crystal & space group & system & method & remark & result & experiment \\
\hline
Mg6Ag5Sn & Immm & Sb substituting for Sn, 1 in 4 & r²SCAN+SOC & - & density of states within about 0.4 eV of the Fermi level 0.260 states/eV per atom & - \\
alpha-lithium oxide & - & Mn substitutional on Li (Mn_Li), sublattice concentration 1/32 & DD-RSH-CAM & - & calculated widest gap near the Fermi level 6.442 eV; calculated gap between filled and empty levels 1.826 eV; largest spin moment on one atom 4.436 μB & undoped Li2O (Fm-3m): optical gap 6.6 eV (optical absorption) \\
LaSe₂ (lanthanum diselenide) & Pma2, orthorhombic & - & r²SCAN & - & lattice constant a 8.523 Å; lattice constant b 4.280 Å; lattice constant c 8.649 Å & - \\
Rh₅Pt₂ & I4/mmm, tetragonal & (101)-oriented surface, 8.0 Å slab & HSE06 & - & calculated band gap 0.00 eV & - \\
InGa₂As₂Sb & P1, triclinic & - & r²SCAN+rVV10 & - & calculated band gap 0.34 eV & - \\
BaSrPdAg & F4̄3m, cubic & neutral Ag vacancy (V_Ag), 32-atom simulation cell, with respect to the elemental phases & LDA & doubtful: it includes the strain energy of another functional's geometry & defect formation energy 0.36 eV & - \\
CrAs2 & Cmc21 & (010) surface, 5.7 Å film & MS-B86bl & - & largest spin moment on one atom 3.186 μB & - \\
ordered GaP₀.₂₅As₀.₃₇₅Sb₀.₃₇₅ & Pm, monoclinic & neutral As antisite on the Ga site (As_Ga) (site 6 of 8), 32-atom simulation cell, with respect to the elemental phases & PET-OMAD-S (machine-learned potential) & - & defect formation energy 1.35 eV & - \\
AlB2-type chromium diboride & P6/mmm, hexagonal & - & r²SCAN & - & density of states within about 0.4 eV of the Fermi level 0.400 states/eV per atom; spin polarisation near the Fermi level 62.47 %; largest spin moment on one atom 2.074 μB & ordered moment 0.5 μB (hexagonal C32 (AlB2-type), single crystal, for Cr, neutron scattering) \\
Cd₂ZnS₂Te & P3m1, trigonal & - & DSH & - & calculated widest gap near the Fermi level 1.683 eV; calculated gap between filled and empty levels 1.683 eV & - \\
Zr3TiC2Sn2 & P3m1 & neutral Zr vacancy (site 2 of 3), 32-atom cell, from the pure elements & r²SCAN & - & defect formation energy 4.08 eV & - \\
FeCo₃Ni₃ & I4mm, tetragonal & - & r²SCAN & - & net moment 1.49 μB per atom & - \\
HfTaSi2C4 & P3m1 & (11-20) surface, 6.5 Å film & HSE06 & - & calculated smallest direct gap 1.295 eV & - \\
CsCu2Cl2I & P21/m & neutral Cl interstitial, 24-atom cell & r²SCAN & - & net spin moment of the cell 1 μB; largest spin moment on one atom 0.190 μB & - \\
SrNi₂ZnF₈ & Cmmm, orthorhombic & (010)-oriented surface, 10.5 Å slab & HSE06 & - & largest spin moment on one atom 1.803 μB & - \\
rutile-type zirconium dioxide & - & F substitutional on O (F_O), dopant: F, 12.5% & WC & doubtful: the moment doesn't fit the electron count, so bands are partly filled on this k-mesh & calculated widest gap near the Fermi level 3.169 eV; calculated gap between filled and empty levels 0.000 eV & undoped ZrO2 (P21/c): band gap 5.3 eV \\
Mg2AgGaSe4 & I-42m & - & r²SCAN & - & lattice constant a 6.011 Å; lattice constant c 11.33 Å & - \\
Sc5IrIn4 & P4/mmm & - & PBEsol & - & bulk modulus 83 GPa & - \\
Ba₂In₂O₅ (barium indate) & Pmm2, orthorhombic & neutral In vacancy (V_In) (4-fold site), supercell size: 36 atoms & HSE06 & doubtful: the moment doesn't fit the electron count, so bands are partly filled on this k-mesh & calculated widest gap near the Fermi level 1.433 eV; calculated gap between filled and empty levels 0.000 eV; net spin moment of the cell 2 μB; largest spin moment on one atom 0.812 μB & Ba2In2O5 (Ima2): optical gap 2.94 eV (at an unstated temperature, by diffuse reflectance spectroscopy, on a polycrystal) \\
AgSCO3F3 & R-3 & - & rev-vdW-DF2 & - & mean electron mass 1.11 electron masses & - \\
Ca4SmB3O10 & Cm & - & HSE06 & doubtful & calculated widest gap near the Fermi level 4.552 eV & - \\
InGa₂P₃ & P2, monoclinic & neutral Ga vacancy (V_Ga) (site 3 of 3), 24-atom simulation cell, with respect to the elemental phases & r²SCAN+D3(BJ) & - & defect formation energy 4.67 eV & - \\
HfWN & P3m1, trigonal & - & HSE06 & - & density of states within about 0.4 eV of the Fermi level 0.292 states/eV per atom & - \\
SrNi₂Si₂N & I4/mmm, tetragonal & neutral N vacancy (V_N), 30-atom simulation cell, with respect to the elemental phases & HSE06 & doubtful: it includes the strain energy of another functional's geometry & defect formation energy 2.54 eV & - \\